Calculated properties

DFT (r2SCAN) run on BiSbSTe2 (Pm, No. 6) finished: computed band gap = 0.45 eV
DFT (r2SCAN) run on ThRu2Ge2 (I4/mmm, No. 139) finished: computed band gap = 0.00 eV
DFT (LDA) run on Zn4TeSSe2 (Pm, No. 6) finished: computed band gap = 0.71 eV
PW91 run on GaAlO3 (R-3) finished: computed band gap = 4.13 eV; vs experimental value: GaAlO3 (alloy, R-3c): band gap = 6.45 eV (film, XPS energy-loss onset)
r²SCAN+rVV10 run on SnO (tin monoxide) (Pmn21, No. 31) finished: computed band gap = 1.66 eV; vs experimental value: SnO (P4/nmm): band gap = 0.7 eV (indirect, optical absorption)
hybrid DFT (HSE06) run on Hg2SiO4 (Fddd, No. 70), sheet, 2 layers finished: computed band gap = 4.23 eV
HSE06@PBE run on Ga2CS (R3m, No. 160) finished: computed band gap = 1.75 eV
DFT-PBEsol run on β-tin nitride, (0001) surface plane, 8.7 Å film finished: computed band gap = 0.00 eV; vs experimental value: bulk Sn3N4 (γ, spinel, Fd-3m): band gap = 1.55 eV
HSE06@PBE run on scheelite hafnium germanate finished: computed band gap = 6.24 eV
HSE06@PBE run on half-Heusler YAuSn (F-43m, No. 216), (110) surface plane, 4.7 Å film finished: computed band gap = 0.63 eV
HSEsol run on SnGeNBr, sheet finished: computed band gap = 1.33 eV
DFT-PBEsol run on Ga5P2As3 (Imm2) finished: computed band gap = 0.93 eV; vs experimental value: GaAs0.6P0.4 (alloy, F-43m): band gap = 1.91 eV (300 K)
DFT (r2SCAN) run on KH2N (P42/ncm, No. 138), (100) surface plane, 5.0 Å film finished: computed band gap = 2.57 eV
revPBE run on V2Te3 (R-3, No. 148) finished: computed band gap = 0.00 eV
PBE+D2 run on ferroelectric sodium nitrite, (100) surface plane, 3.5 Å film finished: computed band gap = 2.86 eV; vs experimental value: bulk NaNO2 (Imm2): optical gap = 3.14 eV (293.15 K, optical absorption edge)
hybrid DFT (HSE06) run on SnTiSiO6 (P1, No. 1) finished: computed band gap = 5.18 eV
PBE0@PBE run on GaAl2As3 (P3m1, No. 156) finished: computed band gap = 2.57 eV
HSEsol run on ceria (cerium dioxide) (Fm-3m, No. 225) finished: computed band gap = 3.63 eV; vs experimental value: band gap = 3.2 eV (cubic)
RPBE run on B2AsSb (R3m, No. 160), (11-20) surface plane, 7.1 Å film finished: computed band gap = 0.42 eV
HSE06@PBE run on In3P2As (P3m1, No. 156), (11-20) surface plane, 8.5 Å film finished: computed band gap = 1.62 eV
HSEsol run on InGaS2 (P-3m1), sheet, 3 layers finished: computed band gap = 2.17 eV
DFT-PBEsol run on NaLiTaNbO6 (R3, No. 146) finished: computed band gap = 3.16 eV
HSE06@PBE run on In2GaP3 (Imm2, No. 44), (100) surface plane, 4.0 Å film finished: computed band gap = 2.42 eV
HSEsol run on SiO2 (silica) (Pna21, No. 33) finished: computed band gap = 7.34 eV; vs experimental value: SiO2 (phase not stated): band gap = 9.2 eV
rev-vdW-DF2 run on CaYAgGe (C2/m) finished: computed band gap = 0.00 eV
DFT-PBE run on B1 lead(II) sulfide, (001) surface plane, 14.7 Å film finished: computed band gap = 0.85 eV; vs experimental value: bulk PbS (Fm-3m): band gap = 0.41 eV (powder, diffuse reflectance)
DFT (LDA) run on TiSnO4 (Cmmm), (100) surface, 10.0 Å film finished: computed band gap = 0.93 eV
HSE06@PBE run on InAlN2 (Cm, No. 8) finished: computed band gap = 2.28 eV; vs experimental value: Al0.5In0.5N (alloy, wurtzite, P63mc): optical gap = 2.56 eV (film, sputtered on sapphire, degenerate n-type 10^20-10^21 cm-3, Burstein-Moss shifted)
DFT (r2SCAN) run on ScAuSi (P-6m2, No. 187), (11-20) surface plane, 8.4 Å film finished: computed band gap = 0.00 eV
HSE06@PBE run on rock-salt lithium chloride (Fm-3m, No. 225), (110) surface plane, 19.7 Å film finished: computed band gap = 6.40 eV; vs experimental value: bulk LiCl (NaCl structure, Fm-3m): band gap = 9.4 eV
PBE0@PBE run on Al2Se3 (aluminum selenide) (Cc, No. 9), (010) surface plane, 6.7 Å film finished: computed band gap = 3.69 eV; vs experimental value: bulk Al2Se3 (Cc): band gap = 3.1 eV
hybrid DFT (HSE06) run on Ge2S2TeSe, sheet finished: computed band gap = 0.00 eV